Compound, Symmetry, Case, Theory, Remark, Result, observed
BaSiS3, C2/m, on the lattice of BaSiSe3, revM11, -, calculated bandgap 8.84 eV, -
Rh2Pd, No. 164, -, DFT (LDA), -, N(E) within ~0.2 eV of E_F 1.580 states/eV per atom; avg. Fermi velocity v_F 3.696 10⁵ m/s, -
Sn3Se4Te2, No. 164, -, rVV10, -, atomic volume 28.7 Å³/atom, -
NiCoZrHf, No. 38, -, DFT (r2SCAN), -, formation enthalpy -0.37 eV per atom, -
ZnHgSSe, No. 160, -1.5% biaxial strain in the (0001) plane, DFT-PBEsol, -, atomic volume 23.4 Å³/atom, -
Al4NP2Sb, No. 115, -, hybrid DFT (HSE06), -, calculated bandgap 0.80 eV, -
CsVTe2, C2/c, -, DFT (r2SCAN), -, formation enthalpy -0.86 eV per atom, -
Ca2SiO4, No. 70, -, DFT-PBEsol, -, calculated bandgap 4.28 eV, -
ZrAg3LiSe4, No. 215, -, DFT-PBEsol, -, static k value 9.4, -
ScGe2SbSe5, No. 8, -, hybrid DFT (HSE06), -, formation enthalpy -0.65 eV per atom, -
Co2RuFeZr2Sc2, No. 107, "+2.4% biaxial strain in the (001) plane, other dimensions held", DFT (r2SCAN), -, wavenumber of the lowest-lying optical phonon at the Brillouin zone centre (negative if imaginary) 109.8 1/cm, -
InScAg2Br6, No. 146, -, DFT-PBEsol, doubtful, effective mass of electrons 1.10 m_0, -
GaNi4Y, No. 65, -, PET-OMat-S (machine-learned potential), -, wavenumber of the lowest-lying optical phonon at the Brillouin zone centre (negative if imaginary) 106.3 1/cm, -
AlCuTiPt, No. 131, -, hybrid DFT (HSE06), doubtful, atomic volume 14.2 Å³/atom, -
W2GaAlY2O12, No. 147, on the lattice of Sc2AlGaW2O12, DFT (r2SCAN), -, static k value 16.6, -
CdS, No. 160, +0.75% biaxial strain in the (0001) plane, hybrid DFT (HSE06), -, out-of-plane strain ε_⊥ for the (0001) orientation -0.664 %, -
Al2PtHf6, No. 189, -3% biaxial strain in the (11-20) plane, HISS, -, atomic volume 19.5 Å³/atom, -
Ga3P2As, No. 119, -2% biaxial strain in the (001) plane, optB88-vdW, -, calculated bandgap 1.37 eV, -
Ag3Zn, I4/mmm, -, DFT (r2SCAN), -, atomic volume 16.5 Å³/atom, -
Ag2GeS2Se, No. 36, -, B1WC, -, calculated bandgap 1.49 eV, -
Zn3CdS2Se2, No. 156, -, PET-OMAD-S (machine-learned potential), without LO-TO splitting, highest phonon wavenumber at q = 0 (without LO–TO splitting) 329 1/cm, -
MgLiCsS2, No. 119, -, hybrid DFT (HSE06), -, calculated bandgap 4.35 eV, -
β-InSe, No. 194, +2% uniaxial strain along [1-100], HSE06+D3, -, average strain perpendicular to the loading direction -0.586 %, -
NiAs-type SnCu, P63/mmc, -1.2% biaxial strain in the (10-10) plane, hybrid DFT (HSE06), "doubtful: the k-mesh, or the interpolation on it, may be too coarse", N(E) within ~0.2 eV of E_F 0.260 states/eV per atom; avg. Fermi velocity v_F 13.41 10⁵ m/s, -
Mn3Nb2Sc, No. 123, -, DFT-PBEsol, -, single-crystal elastic constant C13 92.65 GPa; single-crystal elastic constant C33 311.4 GPa; single-crystal elastic constant C44 46.02 GPa; maximum local spin moment 0.608 μB; ν_VRH 0.326; longitudinal wave velocity of the polycrystalline aggregate 5.913 km s⁻¹, -
MnP-type NiGe, -, -3% biaxial strain in the (001) plane, LAK, -, N(E) within ~0.2 eV of E_F 0.335 states/eV per atom, -
wurtzite BeS, -, -, optB86b-vdW, -, formation enthalpy -1.24 eV per atom, BeS (F-43m): formation enthalpy = -234.3 kJ/mol (298 K)
NbTaAs2O10, No. 38, -, r²SCAN+D3(BJ), -, atomic volume 14.6 Å³/atom, -
ZnCu2I4, No. 111, -, DFT-PBEsol, -, bulk modulus K 28 GPa, -
In3GaAs4, R3m, on the lattice of In3GaP4, HISS, -, calculated minimum vertical band gap 1.156 eV, "unstrained In0.75Ga0.25As (alloy, F-43m): band gap = 0.57 eV (12 K, band-to-band photoluminescence peak)"
BaLaZn4, P6/mmm, -, MACE-MPA-0 (machine-learned potential), -, isotropic shear modulus μ (Hill approximation) 19.47 GPa; aggregate Young's modulus Y (VRH) 49.81 GPa; single-crystal elastic constant C11 73.86 GPa; single-crystal elastic constant C12 26.22 GPa; single-crystal elastic constant C13 25.24 GPa; single-crystal elastic constant C33 46.11 GPa, -
MgAu2Hf, No. 123, -, SevenNet-l3i5 (machine-learned potential), -, wavenumber of the lowest-lying optical phonon at the Brillouin zone centre (negative if imaginary) 57.67 1/cm, -